DFT results

Task: estimate the AMSET (r2SCAN's bands fitted to HSE06's, with spin-orbit coupling) result for 3C-GaP (temperature: 300, bands: hse06, carriers: holes, doping: 19).
Answer: hole mobility at 300 K (AMSET) 270 cm²/(V s), μh (AMSET, 300 K, second-best axis) 270 cm²/(V s), relative contribution of polar optical phonons to hole scattering in the pure crystal at 300 K 81 %, polar optical phonon scattering rate of holes in the pure crystal at 300 K 11.3 per ps, μp from AMSET at 300 K and 10¹⁹ holes/cm³ 117 cm²/(V s) and AMSET electrical conductivity at 300 K for a hole concentration of 10¹⁹ cm⁻³ 187 S/cm
When GaP (F-43m) is measured, the hole mobility is 135 cm²/(V s) (295 K, Hall mobility).

Q: What does AMSET without the carriers' screening of phonons (r2SCAN's bands fitted to HSE06's, with spin-orbit coupling) give for Ba₃Th₃Cu₆Sb₈ in No. 146 (temperature: 300, bands: hse06, carriers: holes, doping: 19)?
A: The hole mobility at 300 K (AMSET) is 93 cm²/(V s), the μh (AMSET, 300 K, second-best axis) is 86 cm²/(V s), the relative contribution of polar optical phonons to hole scattering in the pure crystal at 300 K is 96 %, the polar optical phonon scattering rate of holes in the pure crystal at 300 K is 22.1 per ps, the μp from AMSET at 300 K and 10¹⁹ holes/cm³ is 70 cm²/(V s) and the AMSET electrical conductivity at 300 K for a hole concentration of 10¹⁹ cm⁻³ is 112 S/cm.

Task: estimate the AMSET without the carriers' screening of phonons (r2SCAN's bands fitted to HSE06's, with spin-orbit coupling) result for PbTe in No. 194 (temperature: 300, bands: hse06, carriers: holes, doping: 19).
Answer: hole mobility at 300 K (AMSET) 1675 cm²/(V s), μh (AMSET, 300 K, second-best axis) 2181 cm²/(V s), relative contribution of polar optical phonons to hole scattering in the pure crystal at 300 K 99 %, polar optical phonon scattering rate of holes in the pure crystal at 300 K 20.9 per ps, μp from AMSET at 300 K and 10¹⁹ holes/cm³ 310 cm²/(V s) and AMSET electrical conductivity at 300 K for a hole concentration of 10¹⁹ cm⁻³ 497 S/cm
In the lab, PbTe (halite, Fm-3m) shows a hole mobility of 750 cm²/(V s) (298 K).

Q: What does AMSET without the carriers' screening of phonons (r2SCAN's bands fitted to HSE06's, with spin-orbit coupling) give for Ag₃CuSi₂Te₆ in No. 2?
A: The hole mobility at 300 K (AMSET) is 121 cm²/(V s), the AMSET-calculated p-type power factor maximized over carrier concentration at 300 K is 4.7 μW/(cm K²), the AMSET-predicted Seebeck coefficient α at nh = 10¹⁹ cm⁻³ and T = 300 K is 210 μV/K, the figure of merit zT at 300 K and optimal hole doping, using an assumed value of κl is 0.13, the μh (AMSET, 300 K, second-best axis) is 102 cm²/(V s) and the polar optical phonon scattering rate of holes in the pure crystal at 300 K is 30.7 per ps.

Task: estimate the AMSET without the carriers' screening of phonons (r2SCAN's bands fitted to HSE06's, with spin-orbit coupling) result for BaGe₂P₂ in No. 105 (temperature: 300, bands: hse06, carriers: holes, doping: 19).
Answer: hole mobility at 300 K (AMSET) 104 cm²/(V s), μh (AMSET, 300 K, second-best axis) 106 cm²/(V s), relative contribution of polar optical phonons to hole scattering in the pure crystal at 300 K 100 %, polar optical phonon scattering rate of holes in the pure crystal at 300 K 47.7 per ps, μp from AMSET at 300 K and 10¹⁹ holes/cm³ 77 cm²/(V s) and AMSET electrical conductivity at 300 K for a hole concentration of 10¹⁹ cm⁻³ 124 S/cm

Task: estimate the AMSET without the carriers' screening of phonons (r2SCAN's bands fitted to HSE06's, with spin-orbit coupling) result for HgP₂ in No. 33 (temperature: 300, bands: hse06, carriers: holes, doping: 19).
Answer: hole mobility at 300 K (AMSET) 83 cm²/(V s), μh (AMSET, 300 K, second-best axis) 97 cm²/(V s), relative contribution of polar optical phonons to hole scattering in the pure crystal at 300 K 97 %, polar optical phonon scattering rate of holes in the pure crystal at 300 K 40.0 per ps, μp from AMSET at 300 K and 10¹⁹ holes/cm³ 60 cm²/(V s) and AMSET electrical conductivity at 300 K for a hole concentration of 10¹⁹ cm⁻³ 96 S/cm

Q: What does AMSET without the carriers' screening of phonons (r2SCAN's bands fitted to HSE06's, with spin-orbit coupling) give for Ba₂AgAsTe in No. 194 (temperature: 300, bands: hse06, carriers: holes, doping: 19)?
A: The hole mobility at 300 K (AMSET) is 100 cm²/(V s), the μh (AMSET, 300 K, second-best axis) is 139 cm²/(V s), the relative contribution of polar optical phonons to hole scattering in the pure crystal at 300 K is 97 %, the polar optical phonon scattering rate of holes in the pure crystal at 300 K is 68.9 per ps, the μp from AMSET at 300 K and 10¹⁹ holes/cm³ is 57 cm²/(V s) and the AMSET electrical conductivity at 300 K for a hole concentration of 10¹⁹ cm⁻³ is 91 S/cm.

Q: What does AMSET, without screening, in r2SCAN with spin-orbit coupling give for AgGaSi₂As₂P₂ in No. 5 (temperature: 300, carriers: holes, doping: 19)?
A: The hole mobility at 300 K (AMSET) is 234 cm²/(V s), the AMSET-predicted Seebeck coefficient α at nh = 10¹⁹ cm⁻³ and T = 300 K is 338 μV/K and the AMSET-calculated p-type power factor maximized over carrier concentration at 300 K is 39.1 μW/(cm K²).

Task: estimate the AMSET (r2SCAN's bands fitted to HSE06's, with spin-orbit coupling) result for BaBeSiSe₄ in No. 40 (temperature: 300, bands: hse06, carriers: holes, doping: 19).
Answer: hole mobility at 300 K (AMSET) 10 cm²/(V s), μh (AMSET, 300 K, second-best axis) 12 cm²/(V s), relative contribution of polar optical phonons to hole scattering in the pure crystal at 300 K 99 %, polar optical phonon scattering rate of holes in the pure crystal at 300 K 148.1 per ps, μp from AMSET at 300 K and 10¹⁹ holes/cm³ 17 cm²/(V s) and AMSET electrical conductivity at 300 K for a hole concentration of 10¹⁹ cm⁻³ 28 S/cm

Task: estimate the AMSET without the carriers' screening of phonons (r2SCAN's bands fitted to HSE06's, with spin-orbit coupling) result for Pb₃GeTe₃S in No. 160 (temperature: 300, bands: hse06, carriers: holes, doping: 19).
Answer: hole mobility at 300 K (AMSET) 56 cm²/(V s), μh (AMSET, 300 K, second-best axis) 69 cm²/(V s), relative contribution of polar optical phonons to hole scattering in the pure crystal at 300 K 88 %, polar optical phonon scattering rate of holes in the pure crystal at 300 K 68.9 per ps, μp from AMSET at 300 K and 10¹⁹ holes/cm³ 49 cm²/(V s) and AMSET electrical conductivity at 300 K for a hole concentration of 10¹⁹ cm⁻³ 79 S/cm

Q: What does AMSET without the carriers' screening of phonons (r2SCAN's bands fitted to HSE06's, with spin-orbit coupling) give for rock-salt ScN in No. 225 (temperature: 300, bands: hse06, carriers: holes, doping: 19)?
A: The hole mobility at 300 K (AMSET) is 384 cm²/(V s), the μh (AMSET, 300 K, second-best axis) is 384 cm²/(V s), the relative contribution of polar optical phonons to hole scattering in the pure crystal at 300 K is 93 %, the polar optical phonon scattering rate of holes in the pure crystal at 300 K is 9.4 per ps, the μp from AMSET at 300 K and 10¹⁹ holes/cm³ is 242 cm²/(V s) and the AMSET electrical conductivity at 300 K for a hole concentration of 10¹⁹ cm⁻³ is 387 S/cm.

Q: What does AMSET without the carriers' screening of phonons (r2SCAN's bands fitted to HSE06's, with spin-orbit coupling) give for LuCoTe in No. 216 (temperature: 300, bands: hse06, carriers: holes, doping: 19)?
A: The hole mobility at 300 K (AMSET) is 224 cm²/(V s), the μh (AMSET, 300 K, second-best axis) is 224 cm²/(V s), the relative contribution of polar optical phonons to hole scattering in the pure crystal at 300 K is 94 %, the polar optical phonon scattering rate of holes in the pure crystal at 300 K is 19.7 per ps, the μp from AMSET at 300 K and 10¹⁹ holes/cm³ is 138 cm²/(V s) and the AMSET electrical conductivity at 300 K for a hole concentration of 10¹⁹ cm⁻³ is 222 S/cm.